DFT results

Task: estimate the optB86b-vdW result for lithium fluoride (LiF).
Answer: G_iso 53.2 GPa, orientation-averaged Young's modulus 128 GPa, effective isotropic Poisson ratio 0.198, elastic constant C11 126 GPa, elastic constant C12 42.6 GPa and elastic constant C13 42.6 GPa
In experiments on LiF (Fm-3m), the shear modulus is 45 GPa, the Young's modulus is 112 GPa, the Poisson's ratio is 0.216 (isotropic average of measured elastic constants), the C11 is 118 GPa (single crystal) and the C12 is 42 GPa (single crystal, 300 K).

Task: estimate the optB86b-vdW result for gadolinium calcium oxyborate (Ca₄GdO(BO₃)₃) (Cm).
Answer: G_iso 41.4 GPa, orientation-averaged Young's modulus 110 GPa, effective isotropic Poisson ratio 0.325, elastic constant C11 168 GPa, elastic constant C12 67.3 GPa and elastic constant C13 83.5 GPa

Task: estimate the vdW-DF-cx result for PbFCl-type strontium chlorofluoride.
Answer: G_iso 27.7 GPa, orientation-averaged Young's modulus 70.9 GPa, effective isotropic Poisson ratio 0.280, elastic constant C11 92.1 GPa, elastic constant C12 28.6 GPa and elastic constant C13 40.9 GPa
When it is measured, the C11 is 93.8 GPa (ultrasonic and Brillouin scattering) and the C12 is 29.6 GPa (ultrasonic and Brillouin scattering).

Q: What does BLYP give for RbCaF3 (Pm-3m)?
A: The G_iso is 25.5 GPa, the orientation-averaged Young's modulus is 64.5 GPa, the effective isotropic Poisson ratio is 0.264, the elastic constant C11 is 95.3 GPa, the elastic constant C12 is 20.7 GPa and the elastic constant C13 is 20.7 GPa.
In the lab, RbCaF3 (Pm-3m) shows a shear modulus of 27.28 GPa (perovskite, 298 K, Hill average of measured single-crystal constants, ultrasonic pulse) and a Poisson's ratio of 0.27 (cubic perovskite, 298 K, Hill average of measured single-crystal elastic constants, ultrasonic pulse).